| Crystal | Symmetry | System | Method | Remark | Result | experimental value |
|---|---|---|---|---|---|---|
| rhombohedral Ga4HgAs4Se | R3m | - | TASK | - | TASK-calculated energy separation between the lowest direct gap and the fundamental gap 0.00 eV | - |
| orthorhombic SnTi3 | - | - | DFT (r2SCAN) | - | net spin moment 0.00 μ_B/atom | - |
| monoclinic TaCuO3 | C2/m | - | DFT (r2SCAN) | - | ΔHf -2.28 eV/atom | - |
| Th2NiC | Cmcm | - | DFT (r2SCAN) | - | crystallographic density Dx 11.02 g cm⁻³; formation energy with respect to competing phases -17 meV per atom; E_coh 6.46 eV/atom; density of states at the Fermi level 0.68 per eV per atom | - |
| monoclinic Al2Zn3Te6 | C2 | - | r²SCAN+rVV10 | - | atomic volume 29.5 Å3/atom | - |
| B2 FeCo | Pm-3m | - | PBEsol+DMFT at 600 K with a fixed double counting, paramagnetic | - | paramagnetic DMFT band gap 0.0 eV; largest DMFT instantaneous local moment m_inst along the spin quantisation axis 2.67 μ_B; max. long-lived local moment mz (DMFT, PM phase) 2.40 μ_B | FeCo (phase not stated): band gap 0 eV (metallic, no gap) |
| LiWRu2 | Fm-3m | (210) surface | DFT (r2SCAN) | - | E_vac − EF 4.03 eV | - |
| Nb5H4 | Cccm | - | DFT (r2SCAN) | - | K0 188 GPa | - |
| tetragonal ordered Mg0.4Cd0.2Zn0.4Te | I-4m2 | - | r²SCAN+rVV10 | - | shear modulus μ 17 GPa; E 44 GPa | - |
| monoclinic ordered AgGaSe1.5S0.5 (11-1) | C2 | - | DFT (r2SCAN) | - | γ_surf 0.38 J/m^2 | - |
| HgIn2Te2 | P21/m | - | DFT (r2SCAN) | - | net spin moment 0.00 μ_B/atom | - |
| triclinic Fe21O23 | P1 | - | r²SCAN+U | - | crystallographic density Dx 5.56 g cm⁻³; formation energy with respect to competing phases 42 meV per atom | - |
| tetragonal ordered CdTe0.2S0.8 | I-4m2 | - | DFT (r2SCAN) | - | atomic volume 27.1 Å3/atom | - |
| hawleyite (cadmium sulfide) | - | - | DFT (r2SCAN) | - | K0 60 GPa | CdS (wurtzite, P63mc): bulk modulus 62.7 GPa |
| PbZrO4 | P21212 | - | r²SCANh | - | net spin moment 0.00 μ_B/atom | - |
| rhombohedral InKO2 | R-3m | - | hybrid DFT (HSE06) | - | computed bandgap 3.73 eV | - |
| cubic CrSr2SbO6 | - | - | r²SCAN+U | - | highest magnetic moment on any atom 2.41 μ_B; saturation magnetic polarisation Js 0.00 T; magnetic energy difference ΔE = E_other − EFM (lowest-energy other order) -6 meV per magnetic atom | CrSr2SbO6 (P-1): ordered moment 2.368 μB (for Cr, 2 K, neutron powder diffraction) |
| orthorhombic CuNaSe2 (010) | Pnnm | - | DFT (r2SCAN) | - | γ_surf 0.22 J/m^2 | - |
| V2PdC | P63/mmc | - | DFT (r2SCAN) | - | atomic volume 11.7 Å3/atom | - |
| rhombohedral GaCoFe3 (10-10) | R-3m | - | DFT (r2SCAN) | - | γ_surf 2.37 J/m^2 | - |
| triclinic BiLi2S3 | P-1 | - | DFT (r2SCAN) | - | crystallographic density Dx 4.05 g cm⁻³; formation energy with respect to competing phases 46 meV per atom; E_coh 3.28 eV/atom | - |
| tetragonal Co4Fe3Ge | P4/mmm | - | DFT (r2SCAN) | - | shear modulus μ 111 GPa; E 281 GPa | - |
| B2 GaIr | - | compare: structure | DFT (LDA) | - | DFT-LDA atomic volume 13.47 Å3/atom; LDA-calculated formation enthalpy ΔHf at 0 K -0.401 eV/atom | volume 13.55 Å³/atom (diffraction), formation enthalpy -86.6 kJ/mol (298 K, direct synthesis calorimetry) |
| monoclinic FeZnLuO4 | C2/m | - | hybrid DFT (HSE06) | - | highest magnetic moment on any atom 3.92 μ_B; saturation magnetic polarisation Js 0.00 T; magnetic energy difference ΔE = E_other − EFM (lowest-energy other order) -93 meV per magnetic atom | - |
| orthorhombic BiGdO3 | Pnma | - | DFT (r2SCAN) | - | ΔHf -2.47 eV/atom | - |
| Sr-gehlenite (Al2Sr2SiO7) | Cmm2 | - | hybrid DFT (HSE06) | - | computed minimum vertical gap between the valence and conduction bands 5.98 eV; computed Eg (with SOC) 5.84 eV | Al2Sr2SiO7 (tetragonal, P-421m): optical gap 5.72 eV (powder, host absorption edge, undoped, diffuse reflectance) |
| RbLiMoO4 | P63 | (10-10) surface | DFT (r2SCAN) | - | ionization energy 6.09 eV | - |
| Y5Al3C4 | C2/m | (20-3) surface | DFT (r2SCAN) | - | E_vac − EF 3.26 eV | - |
| rhombohedral Sc2GeS | R-3m | - | DFT (r2SCAN) | - | net spin moment 0.00 μ_B/atom | - |
| hexagonal AlNaPH (0001) | P63mc | - | DFT (r2SCAN) | may be polar | γ_surf 1.31 J/m^2 | - |
| NbSbTe | C2/m | - | r²SCAN+rVV10 | - | highest magnetic moment on any atom 0.48 μ_B; saturation magnetic polarisation Js 0.00 T; absolute value of the spin polarization at EF 0.00 % | - |
| triclinic Zr2PbCaO6 | P1 | - | r²SCANh | - | ΔHf -3.14 eV/atom | - |